When unstrained Bi (R-3m) is measured, the volume is 35.07 Å³/atom (78 K, diffraction). rhombohedral Bi [R-3m] (uniaxial strain ε = +3% along [1-100]) was studied in LDA (remark: doubtful: it relaxed to a cell whose proportions differ from the given one's by over 8%), where its mean atomic volume equals 33.8 Å3/atom.
Within HSE06, Rb2LiIrBr6 [P-3m1] (+2.4% biaxial strain in the (11-20) plane) is found to have a calculated smallest valence-to-conduction band gap at the same k-point of 3.246 eV.
LiN3 [C2/m] was studied in sX-LDA, where its calculated smallest valence-to-conduction band gap at the same k-point equals 4.813 eV.
Within mBEEF, Hf2S [P63/mmc] (remark: doubtful) is found to have an electronic density of states near the Fermi level (within about 0.2 eV) of 0.435 states/eV per atom.
InNbCu4 [F-43m] was studied in PBEsol, where its net spin moment equals 0.25 μ_B/atom.
Cd2Ge2P3As [C2] was studied in vdW-DF3-opt1 (remark: doubtful: it includes the strain energy of another functional's geometry), where its formation energy per atom equals -0.08 eV atom⁻¹.
Fr2CuAgS4 [Amm2] was studied in PBEsol, where its conduction-band effective mass equals 0.77 m_e.
BaRu2C2 [I4/mmm] was studied in HSE06, where its mean atomic volume equals 16.3 Å3/atom.
Ba2Sr2SSe3 [Pmmm] was studied in rMS-RPBEl, where its harmonic mean of the directional hole effective masses equals 0.562 m_e and its excess enthalpy over a mechanical mixture of Pmmm Ba4SSe3 and Pmmm Sr4SSe3 equals 20.08 meV per atom.
YLu2F3Br6 [C2/m] (uniaxial strain ε = +1% along [001]) was studied in HSE06+D3(BJ) (remark: without LO-TO splitting), where its highest-frequency Γ mode without LO–TO splitting equals 522 1/cm.
Within MS-PBEl, ZrNi2As2 [I4/mmm] (remark: doubtful: it includes the strain energy of another functional's geometry) is found to have a formation energy per atom of -0.59 eV atom⁻¹.
In2NP [P3m1] (at 1.5 GPa) was studied in HSE06, where its calculated band gap equals 0.00 eV.
Al5As3Sb2 [I-4m2] was studied in r²SCAN (remark: without LO-TO splitting), where its highest-frequency Γ mode without LO–TO splitting equals 370 1/cm.
Within HISS, Sc4Bi2AsTe [Cmmm] is found to have an electronic density of states near the Fermi level (within about 0.2 eV) of 0.298 states/eV per atom.
TaNi5 [F-43m] was studied in PBEsol (remark: without LO-TO splitting), where its highest-frequency Γ mode without LO–TO splitting equals 467 1/cm.
BaAg2VS4 [I222] was studied in AM05, where its net spin moment equals 0.12 μ_B/atom.
Within PET-OMAD-S (machine-learned potential), Pt2MgGa [P4/mmm] is found to have a GH of 55.45 GPa, a Hill-averaged Young's modulus of 147.9 GPa, an elastic stiffness constant C11 of 223.0 GPa, an elastic stiffness constant C12 of 95.69 GPa, an elastic stiffness constant C13 of 124.8 GPa and an elastic stiffness constant C33 of 196.7 GPa.
Within r²SCAN, Fe3CoNi2Zn2N2 [Fmmm] is found to have an electronic density of states near the Fermi level (within about 0.4 eV) of 0.446 states/eV per atom, a spin polarisation of the electronic states near the Fermi level of -52.03 %, a highest phonon frequency at q = 0 for the cell used in the calculation of 699.2 1/cm and a largest local magnetic moment (spin contribution) of 2.438 μ_B.
Within PET-OMat-S (machine-learned potential), Ca2ZnO3 [Cmc21] is found to have a mean atomic volume of 15.2 Å3/atom.
Within optB88-vdW, Y10ZnIn [I4/mmm] (remark: doubtful: it includes the strain energy of another functional's geometry) is found to have a formation energy per atom of -0.12 eV atom⁻¹.
Within LDA (VWN), WB2 [R-3m] is found to have an electronic density of states near the Fermi level (within about 0.2 eV) of 0.299 states/eV per atom.
Within MACE-MPA-0 (machine-learned potential), HfCr2 [Fd-3m] is found to have a mean atomic volume of 15.2 Å3/atom.
OsRuAs4 [P2/m] was studied in PBEsol, where its calculated band gap equals 0.51 eV.
Within PBEsol, AuAlI4 [I-4] is found to have an incompressibility of 9 GPa.
CaBeSbH [P3m1] was studied in HSE06, where its calculated smallest valence-to-conduction band gap at the same k-point equals 2.516 eV.
Mn5HgS2Te4 [P3m1] was studied in HISS (remark: not the ground state), where its calculated band gap equals 1.22 eV.
CrCuTe4 [P2/m] was studied in HSE06, where its net spin moment equals 0.51 μ_B/atom.
Within SCAN+rVV10, ScCu5 [F-43m] is found to have a mean atomic volume of 12.9 Å3/atom.
SrCd4 [I4/mmm] was studied in r²SCAN (remark: without LO-TO splitting), where its highest-frequency Γ mode without LO–TO splitting equals 146 1/cm.
Within LDA, ReMo2S3Se2Te [Cm] is found to have a mean atomic volume of 18.9 Å3/atom.
Nb5Pd [Cmmm] was studied in HSE06, where its incompressibility equals 190 GPa.
HgGa4As4S [R3m] was studied in r2SCAN+D3(BJ), where its harmonic mean of the directional hole effective masses equals 0.125 m_e.